{"compound": "ordered Ga₀.₅Al₀.₅Sb", "space_group": "R3m", "method": "PBE", "a-axis lattice constant [Å]": 4.402, "c [Å]": 21.55, "mass per unit volume [g/cm³]": 4.686, "⟨d_NN⟩ [Å]": 2.694, "separation of the closest pair of atoms [Å]": 2.693}
{"compound": "ZrTiN", "space_group": "Pmn2₁", "method": "r²SCAN", "a-axis lattice constant [Å]": 3.171, "b-axis lattice constant [Å]": 5.199, "c [Å]": 5.183}
{"compound": "MgZn7O8", "space_group": "Amm2", "system": "N substituting for O (site 3 of 5), 6.25% N", "method": "PBEsol", "a-axis lattice constant [Å]": 3.209, "b-axis lattice constant [Å]": 12.84, "c [Å]": 9.157, "average nearest-neighbor distance at the 4-coordinate dopant site [Å]": 1.949, "ΔV_atom/V_atom [%]": 0.067}
{"compound": "InGaSe3", "space_group": "R32", "method": "r²SCAN", "a-axis lattice constant [Å]": 6.733, "c [Å]": 18.10}
{"compound": "ordered Hg₀.₅Zn₀.₅S", "space_group": "Cm", "method": "r²SCAN", "a-axis lattice constant [Å]": 14.77, "b-axis lattice constant [Å]": 3.966, "c [Å]": 9.624}
{"compound": "CoNiBr₄", "space_group": "P2/m", "method": "rev-vdW-DF2", "a-axis lattice constant [Å]": 6.045, "b-axis lattice constant [Å]": 3.612, "c [Å]": 6.374, "mass per unit volume [g/cm³]": 5.218, "⟨d_NN⟩ [Å]": 2.537, "angle between the a and c axes of the conventional cell [degrees]": 90.25}
{"compound": "MnP-type platinum monogermanide", "space_group": "Pnma", "experimental value": "a = 5.732, b = 3.701, c = 6.088 Å (diffraction, on the paper's own axes)", "method": "PBEsol", "a-axis lattice constant [Å]": 5.739, "b-axis lattice constant [Å]": 3.702, "c [Å]": 6.090, "mass per unit volume [g/cm³]": 13.74, "⟨d_NN⟩ [Å]": 2.487, "separation of the closest pair of atoms [Å]": 2.487}
{"compound": "MnHg₂S₃", "space_group": "I4̄m2", "system": "Se substituting for S (next to 2 Hg and 2 Mn), 1-in-12 replacement", "method": "PBEsol", "a-axis lattice constant [Å]": 4.046, "c [Å]": 17.26, "average nearest-neighbor distance at the 4-coordinate dopant site [Å]": 2.553, "ΔV_atom/V_atom [%]": 1.177}